First-principles data

1. At2HLa [P6_3/mmc]: PET-MAD-S 1.6+D3(BJ) (machine-learned potential) (remark: without LO-TO splitting) highest Γ-point phonon frequency 845 cm^-1
2. Zn3Al [C2/m], +1% biaxial strain in the (010) plane: hybrid DFT (HSE06) (remark: without LO-TO splitting) highest Γ-point phonon frequency 260 cm^-1
3. chalcopyrite ZnGeP2 [I-42d], +1% biaxial strain in the (110) plane: DFT (PBEsol) (remark: without LO-TO splitting) highest Γ-point phonon frequency 379 cm^-1; vs experiment: unstrained ZnGeP2 (I-42d): highest zone-centre phonon 399 cm⁻¹ (optical phonon spectroscopy)
4. Mg2NaP2Rb [P4mm]: PET-MAD-S 1.6+D3(BJ) (machine-learned potential) (remark: without LO-TO splitting) highest Γ-point phonon frequency 356 cm^-1